| formula | symmetry | theory | calculated band gap [eV] | observed |
|---|---|---|---|---|
| BaCdS2 | Pnma | hybrid DFT (HSE06) | 2.66 | - |
| NbRuB3 | Cmcm | DFT (r2SCAN) | 0.00 | - |
| K2LiFeO3 | Cmme | DFT (r2SCAN) | 2.60 | - |
| Ni4Ir | I4/mmm | DFT (r2SCAN) | 0.00 | - |
| TiTaO4 | I4_1md | r2SCAN+U | 1.26 | - |
| Li6O(AsO4)Cl | F-43m | hybrid DFT (HSE06) | 5.87 | - |
| CaMg7Si8O24 | P1 | DFT (r2SCAN) | 5.65 | - |
| Föppl-structure Li2O2 | - | hybrid DFT (HSE06) | 4.45 | optical gap = 3.0 eV (powder, 295 K, UV/Vis diffuse reflectance) |
| LiAlSi3O8 | P-1 | DFT (r2SCAN) | 6.06 | - |
| Ge3Si | P-4m2 | hybrid DFT (HSE06) | 0.91 | - |
| Ga4SnO7 | Pmn2_1 | DD-r2SCANH with spin-orbit coupling | 5.10 | - |
| YInS3 | Pnma | r2SCANh | 2.73 | - |
| Ba2GaGeN | P2_1/m | DFT (r2SCAN) | 0.12 | - |
| Ag2HgGeTeSe3 | Cm | hybrid DFT (HSE06) | 0.36 | - |
| Cu3Nb2O8 | P-1 | hybrid DFT (HSE06) | 3.31 | Cu3Nb2O8 (P-1): band gap = 2.5 eV (film, 145 nm, 295 K, UV-vis absorption edge) |
| Ba9Y2Si6O24 | R-3 | hybrid DFT (HSE06) | 6.34 | - |